DFT results

## B4N2PBi (space group Cm)
PBEsol results
volume: 13.2 Å³ per atom

## AlNi6Mn5 (space group Immm)
PBEsol results
volume: 11.7 Å³ per atom

## HfAgBaKS4 (space group P-42c)
MS1 results
volume: 28.3 Å³ per atom

## CuCdHgGaTe4 (space group I-4)
PET-OMAD-S (machine-learned potential) results
volume: 30.5 Å³ per atom

## MgCd3S3Se (space group Fmmm)
MACE-MPA-0 (machine-learned potential) results
volume: 20.9 Å³ per atom

## Cu4ScInAl2S4Se4 (space group C2), +1% biaxial strain in the (100) plane
r2SCAN results
volume: 21.5 Å³ per atom

## La4GeAsTe2 (space group P2/m), +1% biaxial strain in the (010) plane
HSE06 results
volume: 32.5 Å³ per atom

## Tl2ScYSe4 (space group P2/m)
PBEsol results
volume: 26.4 Å³ per atom

## Mo7Ta (space group Immm)
PET-MAD-S 1.6 (machine-learned potential) results
volume: 16.0 Å³ per atom

## CCl2F3I (space group Cmce), +1.2% uniaxial deformation along [001]
r2SCAN+D3(BJ) results
volume: 21.1 Å³ per atom

## B2 TiRu (space group Pm-3m)
r2SCAN-L results
volume: 14.6 Å³ per atom
observed: volume = 14.47 Å³/atom (diffraction)

## SnGaZnSb3 (space group Imm2)
BEEF-vdW results
volume: 32.7 Å³ per atom

## Ti7Te (space group Fm-3m), at 6 GPa
BEEF-vdW results
volume: 16.6 Å³ per atom

## CO2 (carbon dioxide) (space group Pnma), at 2 GPa
r2SCAN+D3(BJ) results
volume: 12.2 Å³ per atom
observed: CO2 (Pa-3) at ambient pressure: volume = 14.82 Å³/atom (150 K, diffraction)

## AlZnIr2 (space group P42/mmc)
MACE-MPA-0 (machine-learned potential) results
volume: 13.7 Å³ per atom

## Al5P2AsSb2 (space group Cc)
PET-OMAD-S (machine-learned potential) results
volume: 24.0 Å³ per atom